AgO4I (space group No. 121) | MACE-MPA-0+D3(BJ) (machine-learned potential) | heat of formation -0.35 eV/atom
TiPtCuAl3 (space group No. 38), under 3 GPa pressure | r²SCAN | volume per atom 14.2 Å³ per atom
ordered Sn0.5Ge0.5Se, 2D slab, under an in-plane biaxial strain of +2.4% | GLLB-SC | conduction-band effective mass 0.26 m0
KCrAs2O7 (space group No. 5) | GGA-PBEsol | shortest bond length from O to its first coordination sphere 1.692 angstrom | first-shell O bond distance (max.) 1.791 angstrom
InGa2P3 (space group No. 44), under 2 GPa pressure | PET-OMAD-S (machine-learned potential) | volume per atom 21.2 Å³ per atom
SnSi2O6 (space group C2), +3% uniaxial strain along [100], other dimensions held | GGA-PBEsol | frequency of the lowest Γ-point optical mode (negative values denote imaginary frequencies) 100.3 cm⁻¹
wurtzite AlSb | HSEsol | calculated band gap E_g 1.64 eV [experimental value: AlSb (F-43m): band gap 1.6 eV]
Hf2ZrS6 (space group No. 164), ε_[1-100] = +1.5%, uniaxial | GW (G0W0 from PBEsol) | calculated smallest direct gap 2.328 eV
CaSnO2 (space group No. 99), constrained to the PbSnO2 lattice | PBE+D3(BJ) | avg. NN distance r_NN 2.207 angstrom | average nearest-neighbor distance at the 4-coordinate Ca site 2.253 angstrom
half-Heusler YPtSb | GW (G0W0 from PBE) | calculated band gap E_g 0.68 eV [experimental value: band gap 0.16 eV (high-temperature resistivity)]
LiVBr4 (space group No. 109) | GGA-PBEsol | volume per atom 23.6 Å³ per atom
Mg2CdGe3O6 (space group No. 8), under 9 GPa pressure | PET-OMAD-S (machine-learned potential) | volume per atom 11.9 Å³ per atom